r²SCAN+rVV10 predicts that Mo$_{2}$S$_{3}$ (space group P2$_{1}$/m) has a largest atomic moment of 0.10 μB, a magnetisation of 0.02 T, a size of the spin polarisation at Fermi level of 31 % and a lead of parallel spins over the best other order of 3 meV per magnetic atom.
r²SCAN+rVV10 predicts that Eu2SF2 (space group P-3m1) has a largest atomic moment of 6.70 μB, a magnetisation of 1.66 T and a lead of parallel spins over the best other order of 0.0 meV per magnetic atom.
r2SCAN meta-GGA gives GdNb$_{3}$Mo$_{2}$H$_{4}$ (space group P4/mmm) a largest atomic moment of 6.87 μB, a magnetisation of 0.67 T, a size of the spin polarisation at Fermi level of 5 % and a lead of parallel spins over the best other order of 0.0 meV per magnetic atom.
DFT (PBE) predicts that L10 MnGa has a largest atomic moment of 2.54 μB, a magnetisation of 1.09 T, a size of the spin polarisation at Fermi level of 27 % and a lead of parallel spins over the best other order of 52 meV per magnetic atom. In the lab, MnGa (L1_0, P4/mmm) shows a saturation magnetisation of 0.78 T.
DFT (PBE) gives MnHfTa$_{2}$O$_{6}$ (space group P1) a largest atomic moment of 3.01 μB, a magnetisation of 0.30 T, a size of the spin polarisation at Fermi level of 32 % and a lead of parallel spins over the best other order of 7 meV per magnetic atom.
r²SCAN+U predicts that Tl$_{2}$ScCrF$_{6}$ (space group I4/mmm) has a largest atomic moment of 3.46 μB, a magnetisation of 0.00 T and a lead of parallel spins over the best other order of -21 meV per magnetic atom.
r2SCAN meta-GGA predicts that BaMnP$_{2}$ (space group Amm2) has a largest atomic moment of 3.78 μB, a magnetisation of 0.00 T and a lead of parallel spins over the best other order of -501 meV per magnetic atom.
r²SCAN+U gives FeOF (space group Imma) a largest atomic moment of 3.63 μB, a magnetisation of 0.00 T and a lead of parallel spins over the best other order of -363 meV per magnetic atom. When FeOF (P42/mnm) is measured, the ordered moment is 4.8 μB (for Fe, 4.2 K).
r²SCAN+U predicts that CrTiO$_{4}$ (space group I4$_{1}$md) has a largest atomic moment of 1.84 μB, a magnetisation of 0.39 T, a size of the spin polarisation at Fermi level of 100 % and a lead of parallel spins over the best other order of 24 meV per magnetic atom.
HSE06+D3 gives FeCl2·2H2O (space group Immm) a largest atomic moment of 3.40 μB, a magnetisation of 0.00 T and a lead of parallel spins over the best other order of -50 meV per magnetic atom. In experiments on FeH4(ClO)2 (C2/m), the saturation moment per atom is 0.4722 μB (in a saturating field, 4 K, static-field magnetization).
r2SCAN meta-GGA gives Eu$_{2}$PtBi (space group Cmcm) a largest atomic moment of 6.76 μB, a magnetisation of 0.00 T, a size of the spin polarisation at Fermi level of 0.0 % and a lead of parallel spins over the best other order of -4 meV per magnetic atom.
r²SCAN+U gives Fe$_{2}$O$_{3}$ (space group Pnma) a largest atomic moment of 3.62 μB, a magnetisation of 0.00 T and a lead of parallel spins over the best other order of -350 meV per magnetic atom. As measured, Fe2O3 (maghemite (γ)) has a saturation magnetisation of 0.5 T. As measured, Fe2O3 (α, corundum, R-3c) has an ordered moment of 5 μB (for Fe).
r²SCAN+U gives BaCoTeO$_{6}$ (space group P312) a largest atomic moment of 0.96 μB, a magnetisation of 0.00 T and a lead of parallel spins over the best other order of -1 meV per magnetic atom.
DFT (PBE) gives UIr$_{3}$Si$_{2}$ (space group P6/mmm) a largest atomic moment of 2.14 μB, a magnetisation of 0.26 T, a size of the spin polarisation at Fermi level of 64 % and a lead of parallel spins over the best other order of 10 meV per magnetic atom.
DFT (PBE) gives Gd$_{2}$NHCl$_{2}$ (space group Pccm) a largest atomic moment of 6.74 μB, a magnetisation of 0.00 T and a lead of parallel spins over the best other order of -8 meV per magnetic atom.
r2SCAN meta-GGA gives ReMn6Ir6 (space group Immm) a largest atomic moment of 3.55 μB, a magnetisation of 0.00 T, a size of the spin polarisation at Fermi level of 0.0 % and a lead of parallel spins over the best other order of -364 meV per magnetic atom.
r2SCAN meta-GGA predicts that Gd4CN2Se (space group R-3m) (remark: the magnetic order is undecided) has a largest atomic moment of 6.95 μB, a magnetisation of 0.00 T, a size of the spin polarisation at Fermi level of 0.0 % and a lead of parallel spins over the best other order of -2.1 meV per magnetic atom.
r2SCAN meta-GGA gives Gd2Zn17 (space group R-3m) a largest atomic moment of 7.14 μB, a magnetisation of 0.00 T, a size of the spin polarisation at Fermi level of 0.0 % and a lead of parallel spins over the best other order of -15 meV per magnetic atom.
r²SCAN+U+rVV10 gives Rb$_{2}$CrBrCl$_{3}$ (space group Aea2) (remark: the magnetic order is undecided) a largest atomic moment of 3.47 μB, a magnetisation of 0.23 T and a lead of parallel spins over the best other order of 0.0 meV per magnetic atom. In experiments on Rb2CrBrCl3 (phase not stated), the saturation magnetisation is 0.225 T.
r2SCAN meta-GGA gives ZnPt(CN)$_{3}$ (space group P2$_{1}$/m) a largest atomic moment of 0.25 μB, a magnetisation of 0.00 T and a lead of parallel spins over the best other order of -19.4 meV per magnetic atom.
r2SCAN meta-GGA gives AgCmO$_{2}$ (space group R-3m) a largest atomic moment of 6.39 μB, a magnetisation of 0.00 T and a lead of parallel spins over the best other order of -24 meV per magnetic atom.
r2SCAN meta-GGA gives CaCr$_{3}$O$_{4}$ (space group Pm-3n) a largest atomic moment of 2.73 μB, a magnetisation of 0.00 T and a lead of parallel spins over the best other order of -313.7 meV per magnetic atom.
HSE06 hybrid DFT predicts that VO (space group Pmmn) has a largest atomic moment of 2.16 μB, a magnetisation of 0.00 T and a lead of parallel spins over the best other order of -358 meV per magnetic atom.
r2SCAN meta-GGA predicts that Ba$_{2}$LaCuZrO$_{7}$ (space group I4mm) has a largest atomic moment of 0.71 μB, a magnetisation of 0.00 T and a lead of parallel spins over the best other order of -112 meV per magnetic atom.
r2SCAN meta-GGA predicts that EuIrAl$_{3}$ (space group I4mm) has a largest atomic moment of 6.74 μB, a magnetisation of 0.00 T, a size of the spin polarisation at Fermi level of 0.0 % and a lead of parallel spins over the best other order of -20 meV per magnetic atom.
r2SCAN meta-GGA gives Y$_{3}$Co$_{2}$Ni$_{7}$ (space group R-3m) a largest atomic moment of 1.78 μB, a magnetisation of 0.31 T, a size of the spin polarisation at Fermi level of 51 % and a lead of parallel spins over the best other order of 6 meV per magnetic atom.
r2SCAN meta-GGA predicts that CsRbPd$_{2}$F$_{6}$ (space group Fm-3m) has a largest atomic moment of 1.24 μB, a magnetisation of 0.00 T and a lead of parallel spins over the best other order of -399 meV per magnetic atom.
r2SCAN meta-GGA predicts that MnFeB (space group C2/m) has a largest atomic moment of 2.55 μB, a magnetisation of 0.00 T, a size of the spin polarisation at Fermi level of 0.0 % and a lead of parallel spins over the best other order of -5 meV per magnetic atom.
r²SCAN+U gives Li$_{4}$CuFe$_{3}$O$_{8}$ (space group R-3m) a largest atomic moment of 4.00 μB, a magnetisation of 1.38 T and a lead of parallel spins over the best other order of 2.3 meV per magnetic atom.
r²SCAN+U+rVV10 gives Cs$_{6}$Fe$_{2}$Cl$_{5}$F$_{7}$ (space group P4/mmm) a largest atomic moment of 4.01 μB and a magnetisation of 0.00 T.
DFT (PBE) predicts that rhombohedral perovskite LaNiO$_{3}$ has a largest atomic moment of 0.45 μB, a magnetisation of 0.11 T, a size of the spin polarisation at Fermi level of 38 % and a lead of parallel spins over the best other order of 3 meV per magnetic atom.
r2SCAN meta-GGA predicts that RbCo$_{2}$Ni$_{2}$As$_{2}$ (space group R-3m) has a largest atomic moment of 1.91 μB, a magnetisation of 0.00 T, a size of the spin polarisation at Fermi level of 0.0 % and a lead of parallel spins over the best other order of -1 meV per magnetic atom.